Ba3Ta2Se9 (P21/c): calculated and measured properties

Band gap. Calculations give 1.61 eV with r2SCAN, 1.91 eV with HSE06, 1.08 eV with PBEsol, 0.99 eV with LDA, 1.15 eV with optB86b-vdW, 1.14 eV with vdW-DF3-opt2, 1.16 eV with AM05, 1.47 eV with HLE17, on the r²SCAN+rVV10 structure, 1.92 eV with HSE06, on the r²SCAN+rVV10 structure, 1.97 eV with PBEsol-1/2, on the r²SCAN+rVV10 structure, 2.07 eV with r²SCANh, 2.58 eV with PBE0, 2.78 eV with r²SCAN0, on the r²SCAN+rVV10 structure and 1.29 eV with PBE. Experiment gives 1.6 eV (monoclinic Ba3TM2Se9 type, powder, 298 K, UV-vis diffuse reflectance).

Volume. Calculations give 29.3 Å³/atom with PBE0, 29.36 Å³/atom with r2SCAN, 26.5 Å³/atom with LDA, 28.24 Å³/atom with rev-vdW-DF2, 28.33 Å³/atom with AM05, 29.35 Å³/atom with HSE06, 30.26 Å³/atom with BEEF-vdW, 28.5 Å³/atom with revTPSS, 27.94 Å³/atom with HSEsol, 30.76 Å³/atom with LAK, 29.75 Å³/atom with PBE, 28.46 Å³/atom with r²SCAN+rVV10, 29.39 Å³/atom with rVV10 and 27.61 Å³/atom with PBEsol. Measurements give 28.37 Å³/atom (273 K, diffraction).